r2SCAN+rVV10 run on Tl₂CN₂ (thallium cyanamide) (P-1, no. 2) finished: mean atomic volume = 19.7 Å³ per atom
r2SCAN run on MgNbFe₄ (F-43m, no. 216) finished: mean atomic volume = 13.5 Å³ per atom
r2SCAN run on ZnCN₂ (zinc carbodiimide) (R-3m, no. 166) finished: mean atomic volume = 10.6 Å³ per atom; vs measured: ZnCN2 (I-42d): volume = 13.16 Å³/atom (293 K, diffraction)
r2SCAN run on Mg₅Hf₃ (P-6m2, no. 187) finished: mean atomic volume = 22.4 Å³ per atom
vdW-DF3-opt2 run on A7 elemental phosphorus (R-3m, no. 166) finished: mean atomic volume = 16.0 Å³ per atom; vs measured: P (Cmce): volume = 19.03 Å³/atom (293 K, diffraction)
HSE06+D3 run on Ag₂BeSiTe₄ (I-42m, no. 121) finished: mean atomic volume = 26.7 Å³ per atom
r2SCAN run on Heusler Co₂MnGa (Fm-3m, no. 225) finished: mean atomic volume = 11.4 Å³ per atom
r2SCAN run on VMoC (P3m1, no. 156) finished: mean atomic volume = 11.6 Å³ per atom
r2SCAN+D4 run on Er₂AsBr₂ (P-3m1, no. 164) finished: mean atomic volume = 27.4 Å³ per atom
r2SCAN run on rock-salt scandium monoantimonide (Fm-3m, no. 225) finished: mean atomic volume = 25.5 Å³ per atom; vs measured: volume = 25.14 Å³/atom (diffraction)
r2SCAN+U run on TmMn2O5 (Pbam) finished: mean atomic volume = 10.7 Å³ per atom
r2SCAN+rVV10 run on PdIn31Te16Se32 (P1) finished: mean atomic volume = 33.6 Å³ per atom